- trigonal AlNdGe2 (P-3m1, trigonal): HSE density of electronic states g(E) within roughly 0.4 eV on either side of the Fermi level 0.546 states/eV per atom, spin polarisation of the electronic states near the Fermi level 81.29 %, largest local magnetic moment (spin contribution) 3.671 μ_B
- Mn2AlB2 MAB phase (Cmmm): LDA density of electronic states g(E) within roughly 0.4 eV on either side of the Fermi level 0.609 states/eV per atom, spin polarisation of the electronic states near the Fermi level 15.29 %, largest local magnetic moment (spin contribution) 0.371 μ_B; vs experiment: ordered moment = 0.71 μB (for Mn, at 1.6 K, by neutron diffraction)
- rhombohedral NiCoHf2Si2 (R3m, rhombohedral): LDA density of electronic states g(E) within roughly 0.4 eV on either side of the Fermi level 1.061 states/eV per atom, spin polarisation of the electronic states near the Fermi level -0.57 %, largest local magnetic moment (spin contribution) 0.021 μ_B
- monoclinic ReMoS3Se (Cm, monoclinic), neutral Mo-on-Re antisite defect (MoRe) (next to 6 S), simulation box of 24 atoms: OFR2 (remark: doubtful: the average over energy may be far from the value at the Fermi level itself, and can even change the other way) density of electronic states g(E) within roughly 0.4 eV on either side of the Fermi level 0.438 states/eV per atom
- cubic Ga2La (Fd-3m, cubic), Pb on the Ga site (PbGa), 6.25% Pb substitution: AM05 density of electronic states g(E) within roughly 0.4 eV on either side of the Fermi level 0.619 states/eV per atom
- A15 triniobium aluminide (Pm-3n, cubic), Re on the Nb site (ReNb), substitution level 1/24: r²SCAN density of electronic states g(E) within roughly 0.4 eV on either side of the Fermi level 1.120 states/eV per atom
- monoclinic Ge2Si3C3 (Pm, monoclinic): GGA-PBEsol density of electronic states g(E) within roughly 0.4 eV on either side of the Fermi level 0.172 states/eV per atom
- A15 Nb3Sn (Pm-3n), Hf substituting for Nb, 1 in 24: GGA-PBEsol density of electronic states g(E) within roughly 0.4 eV on either side of the Fermi level 1.158 states/eV per atom
- HfWMo2Si8 (Cmmm), neutral Mo vacancy, 24-atom cell: SOGGA density of electronic states g(E) within roughly 0.4 eV on either side of the Fermi level 0.312 states/eV per atom
- rhombohedral La5As4Bi (R-3m, rhombohedral), neutral missing La atom (VLa) (site 2 of 3), simulation box of 40 atoms: r2SCAN+SOC density of electronic states g(E) within roughly 0.4 eV on either side of the Fermi level 0.281 states/eV per atom
- monoclinic PdTi4S8 (C2/m, monoclinic): GGA-PBEsol density of electronic states g(E) within roughly 0.4 eV on either side of the Fermi level 0.367 states/eV per atom
- orthorhombic Cu2PdLa5 (Fmmm, orthorhombic), Zn on the Pd site (ZnPd), substitution level 1/4: GGA-PBEsol density of electronic states g(E) within roughly 0.4 eV on either side of the Fermi level 1.263 states/eV per atom